* Th3IrC [Cmcm, No. 63]: r²SCAN formation energy -0.58 eV per atom
* Zn3WN4 [P-43m]: r²SCAN formation energy -0.39 eV per atom
* Hg3Al2S2Br4 [P-1, No. 2]: r2SCAN+rVV10 formation energy -0.88 eV per atom
* Bi2ZnZrO6 [R3]: r²SCAN formation energy -2.02 eV per atom
* Cd2Pt3O8 [P63mc]: r²SCAN formation energy -0.83 eV per atom
* KLuO2 [R-3m, No. 166]: r²SCAN formation energy -3.02 eV per atom
* TlPo [Fm-3m, No. 225]: r²SCAN formation energy -0.13 eV per atom
* BaAuP [P6_3/mmc, No. 194]: r2SCAN+rVV10 formation energy -1.04 eV per atom
* BaCu6P2 [P4/mmm, No. 123]: r²SCAN formation energy -0.38 eV per atom
* indium telluride chloride (InTeCl) [P2_1/c, No. 14]: r2SCAN+rVV10 formation energy -0.88 eV per atom
* YTiO3F [C2/m]: r²SCAN formation energy -3.75 eV per atom
* Rb3VO(CO3)(O2)2 [Cm]: r²SCAN formation energy -1.80 eV per atom
* HfCu2Si2 [I4/mmm, No. 139]: PBEsol formation energy -0.44 eV per atom
* B1 silver monofluoride: r²SCAN formation energy -1.14 eV per atom [experiment: formation enthalpy -205 kJ/mol (at 298 K, from a thermochemical table)]
* BaMn2Sb2 [I4/mmm, No. 139]: r²SCAN formation energy -0.75 eV per atom
* Ba3Al4Si [P6_3mc, No. 186]: r²SCAN formation energy -0.36 eV per atom
* FrAl3O5 [C2/c, No. 15]: r²SCAN formation energy -2.99 eV per atom
* Li2YSn [F-43m, No. 216]: r²SCAN formation energy -0.45 eV per atom
* Tl3CuI4 [I-43m]: r2SCAN+rVV10 formation energy -0.55 eV per atom
* CaPO3F [P-3m1]: r²SCAN formation energy -3.06 eV per atom
* Li2PdSi [F-43m, No. 216]: r²SCAN formation energy -0.54 eV per atom
* LuOs2Si2 [I4/mmm, No. 139]: r²SCAN formation energy -0.74 eV per atom
* LiTi2Al5 [P4/mmm, No. 123]: r²SCAN formation energy -0.38 eV per atom
* aluminium hydride (AlH3) [P6_3/mmc, No. 194]: HSE06+D3 formation energy 0.23 eV per atom [experiment: AlH3 (R-3c): formation enthalpy -11.4 kJ/mol (by calorimetry)]
* Na2SO4·H2O [P1, No. 1]: PBEsol formation energy -1.63 eV per atom
* Na2LiAu [Cmme, No. 67]: r²SCAN formation energy -0.20 eV per atom
* GeICl [P2_1/m, No. 11]: r²SCAN formation energy -0.59 eV per atom
* K5V3F20 [P-1, No. 2]: r²SCAN formation energy -3.04 eV per atom
* Li2ThI6 [P-31m, No. 162]: r2SCAN+rVV10 formation energy -1.36 eV per atom
* GeAsSe [R-3m, No. 166]: r2SCAN+rVV10 formation energy -0.15 eV per atom
* Na2AuC6 [P-3m1, No. 164]: PBE formation energy -0.04 eV per atom
* Au2Tl2Br [I4/mmm, No. 139]: r2SCAN+rVV10 formation energy -0.30 eV per atom